Q: What does r²SCAN+rVV10 give for Ni2CrTe3 (space group P63/mmc)?
A: The volume is 19.8 Å³ per atom.

Task: estimate the HSE result for tetragonal As4 Be1 Si2 Zn1 (space group No. 82).
Answer: energy of formation -0.27 eV per atom

Task: estimate the r²SCAN+D4 result for 1T-TaS2.
Answer: net moment 0.00 μB per atom

Task: estimate the r²SCAN+U result for Mn16O3SF24 (space group I-42m).
Answer: volume 12.5 Å³ per atom

Q: What does r²SCAN+U+rVV10 give for trigonal Ba1 Mn1 O6 Te1 (space group No. 149)?
A: The shear modulus is 47 GPa and the Young's modulus is 124 GPa.

Task: estimate the r²SCAN result for orthorhombic Al1 N2 Zr4 (space group No. 63).
Answer: bulk modulus 168 GPa

Task: estimate the LDA against the same mixture relaxed again result for kotulskite (PdTe) (compare: mixture).
Answer: energy in LDA above the mixture of its competing phases 4 meV per atom

Q: What does HSE give for rhombohedral O9 Sc4 Sr3 (space group No. 146)?
A: The complexity factor of the electrons in HSE06 is 0.9, the electron mass in HSE06, in the lightest direction is 0.61 mₑ, the electron mass in HSE06, in the heaviest direction is 0.96 mₑ, the least vertical distance from the electrons' band to the next, near its edge, in HSE06 is 0.67 eV, the assured complexity factor of the electrons in HSE06 is 0.9 and the assured density-of-states mass of the electrons in HSE06 is 0.73 mₑ.

Q: What does r²SCAN give for a (112) slab of orthorhombic Cd2 La1 Pd1 (space group No. 63)?
A: The surface energy is 0.97 J/m².

Task: estimate the r²SCAN result for orthorhombic Ge4 Ni3 Zr2 (space group No. 64).
Answer: bulk modulus 160 GPa

Q: What does r²SCAN+rVV10 give for orthorhombic Ag1 K1 S4 Y2 (space group No. 63)?
A: The volume is 23.6 Å³ per atom.

Q: What does HSE give for rhombohedral Ga1 In3 O6 (space group No. 148)?
A: The calculated band gap is 3.00 eV.

Q: What does r²SCAN give for hexagonal C1 Ga1 Hf2 (space group No. 194)?
A: The shear modulus is 110 GPa and the Young's modulus is 266 GPa.

Q: What does r²SCAN give for trigonal Fe1 Si1 Tc1 (space group No. 156)?
A: The calculated band gap is 0.00 eV.

Q: What does HSE give for triclinic Mn1 O4 Ta1 (space group No. 2)?
A: The calculated band gap is 3.10 eV.

Task: estimate the r²SCAN result for monoclinic Cu1 Ga3 Nd3 (space group No. 12) (remark: 4f moments left out).
Answer: net moment 0.00 μB per atom

Q: What does r²SCAN give for the (110) surface of Tm2AlSi2 (space group Immm)?
A: The work function is 4.38 eV.

Q: What does r²SCAN give for hexagonal O1 Sn3 Ti5 (space group No. 193)?
A: The shear modulus is 70 GPa and the Young's modulus is 177 GPa.

Task: estimate the HSE result for orthorhombic Al2 Ca1 S4 (space group No. 70).
Answer: net moment 0.00 μB per atom

Task: estimate the HSEsol result for Mg8Cd7GeSe8S8 (space group Cm).
Answer: energy of formation -1.06 eV per atom

Q: What does r²SCAN give for a (10-11) slab of hexagonal Au2 Ga1 Mg1 (space group No. 194)?
A: The work function is 3.99 eV.

Task: estimate the r²SCAN result for HfGeO4 (space group I41/a).
Answer: depth of the self-trapped electron's level 2.04 eV and electron self-trapping energy 0.56 eV

Task: estimate the r²SCAN+rVV10 result for the (20-1) surface of Y3Pd4Ga7 (space group C2/m).
Answer: surface energy 1.40 J/m²

Task: estimate the DD-RSH-CAM with spin-orbit coupling result for monoclinic O40 Si7 Sn1 Zn16 (space group No. 8).
Answer: calculated band gap 6.75 eV

Task: estimate the HSE06+D3 result for CaBi2Te4 (space group R-3m).
Answer: energy of formation -0.70 eV per atom

Q: What does HSE06 with spin-orbit coupling give for Sr2LaBiO6 (space group P21/c)?
A: The calculated band gap is 3.49 eV.

Q: What does r²SCAN+rVV10 give for cubic O1 Sb1 Sc3 (space group No. 221)?
A: The energy of formation is -1.64 eV per atom.

Task: estimate the HSE result for β-KBiSe2.
Answer: calculated least direct gap 2.10 eV and calculated band gap with spin-orbit coupling 1.16 eV
When it is measured, the optical gap is 1.09 eV (at room temperature, by diffuse reflectance, on a powder). When KBiSe2 (alloy, Fm-3m) is measured, the band gap is 0.84 eV (diffuse reflectance).

Q: What does r²SCAN give for hexagonal Fe2 Lu1 (space group No. 194)?
A: The largest atomic moment is 2.55 μB, the magnetisation is 0.94 T, the size of the spin polarisation at Fermi level is 63 % and the lead of parallel spins over the best other order is 28 meV per magnetic atom.
In the lab, Fe2 Lu1 (C15 cubic Laves, Fd-3m) shows an ordered moment of 1.7 μB (for Fe, neutron diffraction). In the lab, Fe2 Lu1 (Fd-3m) shows a saturation moment per atom of 1 μB (upper end of the range 2.85-3.00 quoted from two earlier measurements).

Task: estimate the RPBE result for a (0001) slab of trigonal Co1 Ni8 (space group No. 164) (slab: large).
Answer: adsorption energy of H by RPBE -0.39 eV, adsorption energy of O by RPBE 0.32 eV and adsorption energy of H less that of O by RPBE -0.70 eV

Task: estimate the a learned potential, on slabs that it relaxed and DFT didn't result for orthorhombic As2 Rb2 Si1 (space group No. 72).
Answer: mean surface energy of the equilibrium shape, from slabs that a learned potential relaxed and DFT didn't 0.31 J/m², share of the equilibrium shape on its main form of face, from slabs that a learned potential relaxed and DFT didn't 39 %, flatness of the equilibrium shape, from slabs that a learned potential relaxed and DFT didn't 1.1, elongation of the equilibrium shape, from slabs that a learned potential relaxed and DFT didn't 1.839 and sphericity of the equilibrium shape, from slabs that a learned potential relaxed and DFT didn't 0.87

Task: estimate the r²SCAN result for a (131) slab of orthorhombic Ca1 Cu1 Ge2 (space group No. 63).
Answer: adsorption energy of H2O by r2SCAN -0.81 eV, adsorption energy of NH3 by r2SCAN -0.90 eV and adsorption energy of H2O less that of NH3 by r2SCAN 0.091 eV